DFT results

Formula & Symmetry & Case & Functional & Remark & Result & observed \\
\hline
tetragonal CdPb$_{3}$Se$_{4}$ & P4/mmm, no. 123 & (100)-plane biaxial strain: -1% & PBEsol & - & energy relative to the unstrained cell 1.697 meV/atom; mean in-plane stress, positive in tension -0.974 GPa & - \\
orthorhombic Al$_{4}$MnLa & Pmma, no. 51 & - & PET-OMat-S (machine-learned potential) & - & formation energy -0.38 eV/atom & - \\
Zr2FeIr2CoAl2 & P-4m2 & +1.5% uniaxial strain along [001], other dimensions held & PBEsol & - & density of states within about 0.2 eV of the Fermi level 0.319 states/eV per atom; spin polarisation near the Fermi level -5.61 %; largest spin moment on one atom 0.967 μB; energy relative to the unstrained cell 2.706 meV/atom; uniaxial stress, positive in tension 3.987 GPa & - \\
orthorhombic InAuPd & Imma, no. 74 & - & PET-OMat-S (machine-learned potential) & - & bulk modulus 89 GPa & - \\
rhombohedral Cd$_{2}$Pt$_{2}$Mg$_{3}$ & R$\bar{3}$m, no. 166 & fixed Mg$_{3}$Pt$_{2}$In$_{2}$ cell & optPBE-vdW & - & calculated band gap 0.00 eV & - \\
tetragonal Al$_{2}$LuLaO$_{6}$ & P4/mmm, no. 123 & - & vdW-DF2 & doubtful & hole mass (harmonic mean over directions) 0.962 m_e & - \\
trigonal Mo$_{2}$Si & P$\bar{3}$1m, no. 162 & - & PBEsol & - & density of states within about 0.2 eV of the Fermi level 0.469 states/eV per atom & - \\
orthorhombic K$_{2}$SiAsP & Ima2, no. 46 & - & r²SCAN & - & volume 28.4 Å³/atom & - \\
orthorhombic ordered Sr$_{0.5}$Ca$_{0.5}$AuIn$_{4}$ & Pmm2, no. 25 & - & r²SCAN & - & volume 25.7 Å³/atom & - \\
orthorhombic SnAlZn$_{2}$Co$_{2}$ & Amm2, no. 38 & - & PBEsol & - & volume 15.4 Å³/atom & - \\
AgSc4AlSe8 & P-42m & - & PBEsol & - & bulk modulus 24 GPa & - \\
monoclinic Nb$_{2}$Pb$_{2}$O$_{7}$ & C2/m, no. 12 & - & HSE06 & - & calculated smallest direct gap 3.910 eV & - \\
rhombohedral In$_{2}$CaGeCl$_{6}$ & R3, no. 146 & - & PET-OMAD-S (machine-learned potential) & without LO-TO splitting & highest zone-center phonon frequency 252 cm-1 & - \\
triclinic Ga$_{3}$In$_{3}$NP$_{4}$As & P1, no. 1 & (010)-plane biaxial strain: -1.5% & r2SCAN0 & - & calculated band gap 1.94 eV & - \\
RuFe3Cd4 & P4/mmm & - & PBEsol & without LO-TO splitting & highest zone-center phonon frequency 221 cm-1 & - \\
Ta4VW & Pmmm & - & LAK & - & density of states within about 0.4 eV of the Fermi level 1.145 states/eV per atom & - \\
monoclinic TlSeS & P2$_{1}$/c, no. 14 & under 1.5 GPa pressure & rev-vdW-DF2 & - & mean electron effective mass 0.63 m_e & - \\
orthorhombic PtRh$_{5}$TaTi & Pmm2, no. 25 & - & r²SCAN & - & volume 14.3 Å³/atom & - \\
tetragonal Ga$_{4}$SbSe$_{3}$ & I4/mmm, no. 139 & - & MACE-MPA-0 (machine-learned potential) & - & volume 21.8 Å³/atom & - \\
Sn3GeSe4 & R3m & +1% uniaxial strain along [0001] & WC & doubtful: the gap is so narrow that the bands may be crossed or inverted & calculated smallest direct gap 0.107 eV & - \\
orthorhombic C$_{2}$N$_{2}$S$_{3}$ & Pnma, no. 62 & under 6 GPa pressure & rVV10 & doubtful & mean electron effective mass 0.66 m_e & - \\
triclinic C$_{24}$H$_{22}$N$_{2}$O$_{4}$ & P$\bar{1}$, no. 2 & under 1.5 GPa pressure & rVV10 & doubtful: two programs disagree under rVV10 & mean electron effective mass 1.53 m_e & - \\
trigonal Zn$_{5}$CdSe$_{2}$Te$_{4}$ & P3m1, no. 156 & - & PET-MAD-S 1.6 (machine-learned potential) & - & bulk modulus 48 GPa & - \\
tetragonal Al$_{2}$CoIr & P4/mmm, no. 123 & fixed IrCoGa$_{2}$ cell & rSCAN & - & density of states within about 0.2 eV of the Fermi level 0.257 states/eV per atom; mean Fermi velocity 5.798 10⁵ m/s; spin polarisation near the Fermi level 44.17 %; largest spin moment on one atom 0.681 μB & - \\
CrB-type NbB & - & uniaxial [100] strain of +1% & PBEsol & - & volume 11.3 Å³/atom & unstrained NbB (Cmcm): volume = 11.39 Å³/atom (diffraction) \\
monoclinic C$_{6}$H$_{14}$Te$_{5}$ & C2, no. 5 & under 3 GPa pressure & HSE06+D3 & - & lattice constant a 12.61 Å; lattice constant b 7.668 Å; lattice constant c 8.343 Å; density 3.899 g/cm³; mean distance to the nearest neighbour 1.346 Å; mean distance from the Te site to its first shell of neighbours 1.669 Å & - \\
rhombohedral Pb$_{2}$Hf$_{2}$C & R$\bar{3}$m, no. 166 & - & PET-MAD-S 1.6 (machine-learned potential) & without LO-TO splitting & highest zone-center phonon frequency 556 cm-1 & - \\
monoclinic Sn$_{8}$PdCoLa$_{4}$ & Cm, no. 8 & - & PET-OMat-S (machine-learned potential) & without LO-TO splitting & highest zone-center phonon frequency 237 cm-1 & - \\
tetragonal Cd$_{2}$Pb$_{3}$S$_{5}$ & I4/mmm, no. 139 & biaxially strained by +1.5% in the (100) plane, cell otherwise fixed & HSE06 & - & mean distance to the nearest neighbour 2.731 Å; shortest distance from Cd to its first shell of neighbours 2.591 Å; longest distance from Cd to its first shell of neighbours 2.951 Å & - \\
trigonal CuAgCl$_{6}$ & P312, no. 149 & - & PET-MAD-S 1.6 (machine-learned potential) & without LO-TO splitting & highest zone-center phonon frequency 275 cm-1 & - \\
tetragonal PbHg$_{2}$SiAs$_{4}$ & I$\bar{4}$2m, no. 121 & - & PET-OMat-S (machine-learned potential) & without LO-TO splitting & highest zone-center phonon frequency 351 cm-1 & - \\
MoRu6Co & Cmm2 & -1.6% uniaxial strain along [010] & r²SCAN & - & lattice constant a 5.431 Å; lattice constant b 8.370 Å; lattice constant c 4.685 Å; density 11.87 g/cm³; mean distance to the nearest neighbour 2.591 Å; shortest distance from Ru to its first shell of neighbours 2.580 Å & - \\